First-principles data

At the r²SCAN+rVV10 level, RbKBe2Cl6 (C2/c) shows a computed band gap of 6.00 eV.
At the HSE level, trigonal Pb2TeI2 (P-3m1, #164) shows a computed band gap of 2.00 eV.
At the HSE level, monoclinic Pd2Ni2Zr2HfP4 (Pm, #6) shows a computed band gap of 0.00 eV.
According to HSE, K2Tl2S3 (C2/m) has a computed band gap of 1.02 eV.
According to HSE, triclinic Mo17O47 (P1, #1) has a computed band gap of 0.00 eV.
At the r²SCAN+U+rVV10 level, monoclinic V3Tl2Br8 (C2/m, #12) shows a computed band gap of 2.55 eV.
At the HSE level, Ba6Rh5O15 (R32) shows a computed band gap of 1.56 eV.
At the r²SCAN+U level, CoGaF5 (C2/c) shows a computed band gap of 4.13 eV.
According to HSE, rhombohedral GdLi2IO6 (R-3, #148) has a computed band gap of 4.75 eV.
At the GW (G0W0 from r²SCAN) level, monoclinic potassium bisulfide (P21/m, #11) shows a computed band gap of 5.95 eV.
According to HSE, orthorhombic MoTi4Sr5O15 (Cmmm, #65) has a computed band gap of 0.00 eV.
In the lab, MnGa2Se4 (defective chalcopyrite, I-4) shows a band gap of 2.67 eV (single crystal, 0 K, temperature-dependent optical absorption). At the HSE level, tetragonal manganese selenogallate (P-42m, #111) shows a computed band gap of 1.84 eV.